compound & space group & system & functional & remark & result & observed \\
\hline
Ta6WPd & #139 & - & SevenNet-0 (machine-learned potential) & - & Hill shear modulus 28.47 GPa; Young's modulus (Voigt–Reuss–Hill average) 81.85 GPa; C11 274.0 GPa; C12 179.4 GPa; C13 201.0 GPa; C33 251.8 GPa & - \\
MnCo7 & #225 & +1% biaxial strain in the (110) plane, other dimensions held & r2SCAN meta-GGA & - & density of electronic states g(E) within roughly 0.2 eV on either side of the Fermi level 0.594 states/eV per atom; spin polarization ratio near the Fermi energy -54.82 %; largest on-site spin moment 3.281 μB & - \\
Mg3NbAu4 & #123 & +1% biaxial strain in the (001) plane & HSE06 hybrid DFT & - & energy relative to the unstrained structure 1.165 meV/atom; mean in-plane stress σ∥ (positive = tensile) 1.151 GPa & - \\
Ba3TaO6 & #12 & - & TM & - & density of electronic states g(E) within roughly 0.2 eV on either side of the Fermi level 1.139 states/eV per atom & - \\
LaNiRuSn2 & P4/nmm & - & PET-OMat-S (machine-learned potential) & - & V/N 21.3 Å³ per atom & - \\
Al4PAs3 & Amm2 & - & GGA-PBEsol & - & V/N 22.3 Å³ per atom & - \\
MgCo2 & Fd-3m & spins up-up-down-down & r2SCAN meta-GGA & - & net magnetization 0.00 μB/atom & - \\
TiNi4Al5 & P4/mmm & - & HSE06 hybrid DFT & doubtful: it includes the strain energy of another functional's geometry & formation enthalpy -0.69 eV per atom & - \\
L12 VPd3 & - & +1.5% uniaxial strain along [001] & DFT-LDA & - & net magnetization 0.30 μB/atom & - \\
SrGdF5 & #123 & - & SevenNet-0+D3(BJ) (machine-learned potential) & - & Hill shear modulus 42.03 GPa; Young's modulus (Voigt–Reuss–Hill average) 108.5 GPa; C11 175.2 GPa; C12 48.18 GPa; C13 62.98 GPa; C33 99.58 GPa & - \\
MgZnSe2 & #160 & - & DD-RSH-CAM & - & theoretical minimum vertical band gap 3.602 eV & - \\
Ti5GeSi2 & #140 & - & SevenNet-0 (machine-learned potential) & - & incompressibility 138 GPa & - \\
WPd7 & #225 & - & PET-OMat-S (machine-learned potential) & - & lowest optical phonon frequency at Γ (imaginary shown as negative) 22.77 1/cm & - \\
NiTiO3 & R32 & -4.5% biaxial strain in the (0001) plane & SevenNet-l3i5 (machine-learned potential) & not the ground state & V/N 9.8 Å³ per atom & unstrained NiTiO3 (R-3): volume 10.08 Å³/atom (diffraction) \\
K2NiF4-type Ca2GeO4 & - & +1.5% biaxial strain in the (100) plane & DD-RSH-CAM & - & theoretical minimum vertical band gap 6.839 eV; median ħω of optical transitions 12.72 eV & - \\
C13H11Br2N2Sb & Cm & -1% biaxial strain in the (001) plane & TASK & - & theoretical minimum vertical band gap 2.536 eV & - \\